Computed values

[GGA-PBEsol] WPt5 [#189], uniaxial strain ∥ [1-100]: +3%: volume = 15 Å³/atom
[r²SCAN] PbCdSn2Sb4 [I-4], +1.6% biaxial strain in the (001) plane, other dimensions held (remark: without LO-TO splitting): top optical phonon = 163 cm-1
[PET-OMat-S+D3(BJ) (machine-learned potential)] AuAlS2 [R-3m]: volume = 19 Å³/atom
[WC] SrAl2C2 [#164]: energy of formation = -0.2 eV/atom
[r²SCAN] Cd5ZnSSe5 [R3] (remark: without LO-TO splitting): top optical phonon = 269 cm-1
[GGA-PBEsol] CaZrB4 [P6/mmm] (remark: without LO-TO splitting): top optical phonon = 752 cm-1
[PET-OMat-S (machine-learned potential)] Hf3Zn2CdGa6 [C2/m]: volume = 17 Å³/atom
[DFT-LDA] Au2CuAgIn8 [#139] (remark: doubtful: it includes the strain energy of another functional's geometry): energy of mixing from AuCuIn4 and AuAgIn4 in the P4/mmm structure = 0.447 meV/atom
[GGA-PBEsol] BaLuO6I [#149], +3% equibiaxial strain in (0001), other strain components zero: mean in-plane stress, positive in tension = 6.980 GPa
[HSE] HfZr2 [#191], -0.5% (0001) biaxial strain: density of states within about 0.2 eV of the Fermi level = 0.514 states/eV per atom, mean Fermi velocity = 3.830 10⁵ m/s, energy relative to the unstrained cell = 0.865 meV/atom, mean in-plane stress, positive in tension = -1.232 GPa
[RS-DDH] AlP [#136], +1% (100) biaxial strain: theoretical band gap = 2.4 eV; vs lab value: unstrained AlP (zinc blende, F-43m): band gap 2.43 eV (298 K)
[DFT-LDA] Zr3Pt2PdZn3 [P-62m]: theoretical band gap = 0.0 eV
[GGA-PBEsol] Cu3AsS4 [#215], +3% (111) biaxial strain: density of states within about 0.2 eV of the Fermi level = 0.413 states/eV per atom, energy relative to the unstrained cell = 13.30 meV/atom, mean in-plane stress, positive in tension = 3.780 GPa
[EAM (force field)] CoPd3Ni4 [P4/mmm]: bulk modulus = 153 GPa
[DFT-LDA] ordered Mg0.5Cd0.5GeAs2 [#82] (remark: doubtful: it includes the strain energy of another functional's geometry): energy of formation = -0.1 eV/atom
[GFN1-xTB (tight binding)] ordered In0.2Ga0.8P0.2As0.8 [#160], +1.5% (0001) biaxial strain: volume = 24 Å³/atom
[r2SCAN-L] CoPtSi4 [#123]: volume = 14 Å³/atom
[DFT-LDA] Hg3SSeTe [#44]: energy of formation = -0.2 eV/atom
[GGA-PBEsol] Pt5InGa [#123]: theoretical band gap = 0.0 eV
[HSE] Nb10MnRe [#139] (remark: without LO-TO splitting): top optical phonon = 259 cm-1
[r²SCAN] NbV3Ni2 [#42], keeping the Ta3NbNi2 lattice: density of states within about 0.2 eV of the Fermi level = 1.203 states/eV per atom
[r²SCAN] MgAg2Al2 [#12]: density of states within about 0.2 eV of the Fermi level = 0.250 states/eV per atom
[LAK] TiIrZn2 [F-43m]: density of states within about 0.2 eV of the Fermi level = 0.723 states/eV per atom, mean Fermi velocity = 3.451 10⁵ m/s
[DFT-LDA] hcp Ni: density of states within about 0.2 eV of the Fermi level = 1.922 states/eV per atom, spin polarisation near the Fermi level = -82.23 %, largest spin moment on one atom = 0.584 μB; vs lab value: Ni (Fm-3m): ordered moment 0.62 μB (for Ni, neutron scattering)